{"formula": "MgZnSe2", "sg": "P3m1", "case": "(11-20) slab, thickness t = 4.1 Å", "xc": "PBE0@PBE", "calculated band gap [eV]": 4.55}
{"formula": "SnSSe", "sg": "P63mc", "case": "sheet, 2 layers", "xc": "PBE+D3(BJ)", "calculated band gap [eV]": 0.66, "expt.": "SnSSe (alloy, P-3m1): band gap = 1.59 eV (nanostructure, diffuse reflectance)"}
{"formula": "KCaCO3F", "sg": "P-6m2", "case": "(11-20) slab, thickness t = 12.9 Å", "xc": "GGA-PBE", "calculated band gap [eV]": 3.94}
{"formula": "BiSbSeTe2", "sg": "C2/m", "xc": "r2SCAN+D3(BJ)", "calculated band gap [eV]": 0.30}
{"formula": "fcc Pt", "case": "(110) slab, thickness t = 9.7 Å", "xc": "r2SCAN+rVV10", "calculated band gap [eV]": 0.00, "expt.": "bulk Pt (Fm-3m): band gap = 0 eV (a metal, no gap)"}
{"formula": "Al4P3As", "sg": "R3m", "case": "(11-20) slab, thickness t = 5.9 Å", "xc": "HSE06+D3(BJ)", "calculated band gap [eV]": 1.04}
{"formula": "K2AuAs", "sg": "Cmcm", "xc": "HSE06@PBE", "calculated band gap [eV]": 1.53}
{"formula": "TiSiO4", "sg": "Imm2", "case": "(110) slab, thickness t = 14.6 Å", "xc": "LAK", "calculated band gap [eV]": 0.97}
{"formula": "Ca3AgAu2PSb2", "sg": "Pm", "xc": "AM05", "calculated band gap [eV]": 0.00}
{"formula": "InGaSe2", "sg": "R3m", "case": "2D sheet, 2-layer-thick film", "xc": "PBE0@PBE", "calculated band gap [eV]": 2.28}
{"formula": "GaTe", "case": "2D sheet", "xc": "GGA-PBEsol", "calculated band gap [eV]": 1.53}
{"formula": "Ga2AlSb3", "sg": "Imm2", "xc": "GGA-PBE", "calculated band gap [eV]": 0.20}